{"compound": "tin disulfide", "space_group": "Fd-3m, cubic", "method": "DFT-HSE06", "remark": "without LO-TO splitting", "top optical phonon [cm-1]": 328, "experiment": "SnS2 (P-3m1): highest zone-centre phonon = 339 cm⁻¹ (single crystal, room-temperature far-infrared reflectivity)"}